At the PET-OMat-S (machine-learned potential) level, ordered Mg0.125Zn0.875O (space group Pm) (-0.8% biaxial strain in the (010) plane) shows a volume of 12 Å3/atom.
According to MACE-MPA-0 (machine-learned potential), TiBiFe2O6 (space group R3) (+2% biaxial strain in the (0001) plane) has an E_strained − E_unstrained of 6.579 meV/atom and an avg. in-plane stress (+ = tension) of 4.396 GPa.
At the DFT (r2SCAN) level, vacancy-ordered double perovskite cesium platinum iodide (+2.4% biaxial strain in the (111) plane) shows a calculated band gap of 0.8 eV. In the lab, unstrained Cs2PtI6 (Fm-3m) shows an optical gap of 1.3 eV (powder, UV-vis-NIR with integrating sphere).
At the optB88-vdW level, ordered W0.5Mo0.5Te2 (space group Pmma) shows a volume of 27 Å3/atom.
According to DFT (PBE), HfSnSe4 (space group R-3m) has a heat of formation of -0.6 eV atom⁻¹.
According to MACE-MPA-0+D3(BJ) (machine-learned potential), 1T-tin diselenide (-2.25% uniaxial strain along [0001]) has a lowest q = 0 optical phonon frequency ν_opt (minus sign if imaginary) of 119.9 cm^-1.
According to DFT (r2SCAN), SnSSe (space group P6_3mc) (on the lattice of WSSe) has an electronic DOS in a window of about ±0.2 eV centered on the Fermi energy of 0.489 states/eV per atom.
At the DFT (PBEsol) level, InGa2AlAs4 (space group Pm) (+0.8% uniaxial strain along [010]) shows an electron effective mass m* of 0.03 m0.
At the MACE-MPA-0 (machine-learned potential) level, Co2Pt2PbGe (space group P-6m2) shows a lowest q = 0 optical phonon frequency ν_opt (minus sign if imaginary) of -41.25 cm^-1.
At the MACE-MPA-0 (machine-learned potential) level, SrPbSn2O6 (space group Amm2) (remark: without LO-TO splitting) shows a highest optical phonon frequency at Γ of 682 cm^-1.
According to DFT (r2SCAN), Ta (space group Fm-3m) has an electronic DOS in a window of about ±0.2 eV centered on the Fermi energy of 1.101 states/eV per atom, a ⟨vF⟩ of 5.858 10⁵ m/s and a structural energy difference ΔE relative to the bcc phase of 240.9 meV/atom.
At the DFT (r2SCAN) level, LiCdPO4 (space group I-4) (remark: doubtful: it includes the strain energy of another functional's geometry) shows a heat of formation of -2.3 eV atom⁻¹.
According to DFT (PBE), TiMoRe2 (space group Fm-3m) (remark: without LO-TO splitting) has a highest optical phonon frequency at Γ of 275 cm^-1.
According to DFT (PBEsol), a two-dimensional structure of carbon (+4% uniaxial strain in its plane, at right angles to a shortest lattice vector) has a mean NN distance of 1.432 Å, a z_max − z_min of the atomic positions of 0.000 Å, a shortest center-to-vertex distance in the C coordination polyhedron of 1.432 Å, a longest center-to-vertex distance in the C coordination polyhedron of 1.470 Å and an in-plane strain perpendicular to the loading direction of -0.648 %.
According to PET-OMat-S (machine-learned potential), PtPb2 (space group I4/mcm) has a C44 of 7.46 GPa, a ν (Hill average) of 0.407, a longitudinal sound velocity vl (polycrystalline) of 2.425 km/s, an isotropic aggregate VS of 0.961 km/s and a Debye temperature derived from elastic moduli of 111.7 K.
According to DFT (PBEsol), NaSb (space group P21/c) (-0.8% biaxial strain in the (100) plane) has a calculated minimum direct energy gap of 0.580 eV. In experiments on unstrained NaSb (P21/c), the band gap is 0.82 eV.
According to DFT (PBE), Fe3Co2Ni7 (space group Pmmm) has a net spin moment of 1.3 μB per atom.
According to hybrid DFT (HSE06), TiSSe (space group P3m1) has a calculated band gap of 0.0 eV.
At the revPBE level, Na2Mn2PAs (space group P4mm) (spins alternating (100) planes) shows a largest single-site spin moment (m_max) of 3.122 μB.
According to DFT (PBE), Sc2VC4 (space group Ibam) has a volume of 12 Å3/atom.
At the DFT (r2SCAN) level, HfGe2TiO8 (space group C2/m) (-1% biaxial strain in the (010) plane) shows a lattice parameter a of 9.062 Å, a cell length b of 5.986 Å, a length of lattice vector c of 4.541 Å, a crystal density of 6.737 g/cm³, a mean NN distance of 1.912 Å and a shortest center-to-vertex distance in the Ti coordination polyhedron of 1.931 Å.
According to PET-OMAD-S (machine-learned potential), CaGa2P2 (space group P6_3/mmc) (at 3 GPa) (remark: without LO-TO splitting) has a highest optical phonon frequency at Γ of 323 cm^-1.
At the SevenNet-0 (machine-learned potential) level, Ba3Zr2NbO9 (space group P4/mmm) shows a GH of 79.87 GPa, an E_Hill of 203.9 GPa, a C11 of 278.8 GPa, a C12 of 86.89 GPa, a C13 of 88.61 GPa and a C33 of 283.2 GPa.
At the DFT (PBEsol) level, a two-dimensional structure of gallium telluride shows a valence band maximum below the vacuum level of 5.4 eV.